Task: estimate the revPBE result for Lu1 Te2 Tl1 (space group R-3m) (at the lattice parameters of TlSbTe2).
Answer: calculated bandgap 0.65 eV

Q: What does optB88-vdW give for WSTe (space group P-3m1) (P-3m1 order with 15% unlike pairs) (remark: doubtful: it includes the strain energy of another functional's geometry)?
A: The E_f is -0.36 eV per atom.

Task: estimate the DFT-LDA result for BN (boron nitride) (space group Fmm2) (biaxially strained by +4.5% in the (010) plane, cell otherwise fixed).
Answer: E(ε) − E(0) 110.5 meV per atom and average of the two in-plane principal stresses (tension taken as positive) 41.24 GPa

Q: What does LAK give for Pb2TiSnO6 (space group P4/mmm) (P4/mmm order with 33% unlike pairs)?
A: The calculated bandgap is 2.39 eV.

Q: What does DFT (PBE) give for Cd1 O2 Sn1 (space group Pm) (at the lattice parameters of MgSnO2)?
A: The nearest-neighbor distance averaged over all atoms is 2.120 Å and the mean distance between the cadmium site and the 4 closest atoms is 2.287 Å.

Task: estimate the SevenNet-l3i5 (machine-learned potential) result for CuGaAl (space group F-43m).
Answer: longitudinal acoustic velocity (polycrystalline average) 4.720 km s⁻¹, vt (polycrystal) 2.091 km s⁻¹ and ΘD (elastic) 277.4 K

Q: What does PET-MAD-S 1.6 (machine-learned potential) give for CuCo2GaO4 (space group C2/m) (+0.8% biaxial strain in the (100) plane)?
A: The E(ε) − E(0) is 1.492 meV per atom and the average of the two in-plane principal stresses (tension taken as positive) is 2.886 GPa.

Q: What does DFT (PBE) give for 2H-copper gallium oxide (space group P63/mmc) (-0.5% biaxial strain parallel to (0001))?
A: The V/N is 11.3 Å³ per atom.
Experiment gives unstrained CuGaO2 (R-3m) a volume of 11.32 Å³/atom (diffraction).

Task: estimate the r²SCAN+rVV10 result for Rh1 Ru5 (space group C2/m) (biaxially strained by +2.4% in the (001) plane, cell otherwise fixed).
Answer: DOS near EF (about ±0.2 eV) 1.097 states/eV per atom

Q: What does HSE06@PBE give for tetragonal SrZrO3 (space group I4/mcm)?
A: The calculated bandgap is 5.55 eV.

Q: What does DFT (PBEsol) give for Cd1 Mg1 Ni1 Y2 (space group Cmmm) (at the lattice parameters of MgY2NiCu)?
A: The nearest-neighbor distance averaged over all atoms is 2.719 Å and the mean distance between the cadmium site and the 9 closest atoms is 2.972 Å.

Task: estimate the revPBE result for Pd1 Ru1 Si1 (space group Amm2).
Answer: calculated bandgap 0.00 eV

Task: estimate the GFN1-xTB (tight binding) result for B6 N5 P1 (space group P-6m2).
Answer: V/N 10.1 Å³ per atom

Task: estimate the r2SCAN meta-GGA result for L10 AgAu (space group P4/mmm) (-1% uniaxial strain along [100]).
Answer: c 4.201 Å, D_calc 14.56 g/cm3, nearest-neighbor distance averaged over all atoms 2.857 Å, shortest Ag nearest-neighbour distance 2.857 Å, maximum first-shell bond length around silver 2.924 Å and avg. transverse strain εT 0.449 %

Q: What does DFT (PBE) give for Cu (space group Fm-3m)?
A: The density of states at the Fermi level is 0.307 states/eV per atom, the average Fermi velocity is 10.91 10⁵ m/s, the G_Hill is 50.21 GPa, the aggregate Young's modulus Y (VRH) is 134.3 GPa, the elastic modulus C11 is 172.8 GPa and the elastic modulus C12 is 120.6 GPa.
Experimentally, Cu (Fm-3m) has a shear modulus of 44 GPa (approximate), a Young's modulus of 130 GPa (fcc), a C11 of 166.1 GPa (fcc, single crystal, 298 K, adiabatic) and a C12 of 121.4 GPa (fcc).

Task: estimate the rSCAN result for 2H-aluminum nitride.
Answer: V/N 10.3 Å³ per atom
In experiments on it, the volume is 10.43 Å³/atom (diffraction).